Calculated properties

With PBE, we obtain for TaMo in Pm-3m (on the lattice of WMo) a bulk modulus B of 284 GPa.
With PET-OMAD-S (machine-learned potential), we obtain for rocksalt indium(II) telluride (6 GPa) a bulk modulus B of 78 GPa. When InTe (6-coordinate, Fm-3m) at ambient pressure is measured, the bulk modulus is 69.7 GPa.
With LDA, we obtain for tetragonal GaInZnSe4 in I-4 a bulk modulus B of 45 GPa.
Calculations on zircon-type yttrium(III) phosphate with PET-OMAD-S (machine-learned potential) yield a bulk modulus B of 143 GPa. As measured, it has a bulk modulus of 149 GPa (zircon, 300 K, synchrotron powder XRD).
With PBEsol, we obtain for GaBAs2 in R3m (-0.75% biaxial strain in the (0001) plane) a bulk modulus B of 97 GPa.
With PBEsol, we obtain for ZnSnSb2 in I-42d a bulk modulus B of 47 GPa. In the lab, ZnSnSb2 (I-42d) shows a bulk modulus of 52.6 GPa (polycrystal, from pulse-echo speeds of sound extrapolated to zero porosity).
With PBEsol, we obtain for B2 RuTi in Pm-3m a bulk modulus B of 234 GPa.
With PBEsol, we obtain for tetragonal Nb3Ti in P4/mmm a bulk modulus B of 161 GPa.